Simulation summary

CoCu (Pm-3m) by MACE-MPA-0 (machine-learned potential) -> volume 12 Å³/atom
PbAs2S4 (Pnma), -0.75% (010) biaxial strain by GGA-PBE -> volume 23 Å³/atom [measured: unstrained PbAs2S4 (Pnma): volume 23.16 Å³/atom (diffraction)]
LaRu4Sb12 (Im-3) by PET-OMAD-S (machine-learned potential) -> volume 23 Å³/atom
hafnium silicate (Cmmm) by DFT-LDA -> volume 10 Å³/atom [measured: HfSiO4 (I41/amd): volume 10.73 Å³/atom (diffraction)]
LaRhAs (I4_1md), uniaxial strain ε = +3% along [110] by PET-OMat-S (machine-learned potential) -> volume 23 Å³/atom [measured: unstrained LaRhAs (I41md): volume 21.84 Å³/atom (diffraction)]
Hf3CoNiSi3 (Amm2), +1.6% biaxial strain in the (001) plane by GGA-PBE -> volume 15 Å³/atom
ScP2S4I (P4/mmm) by GGA-PBEsol -> volume 24 Å³/atom
BiSb3Te6 (Cm) by PBE+D3(BJ) -> volume 31 Å³/atom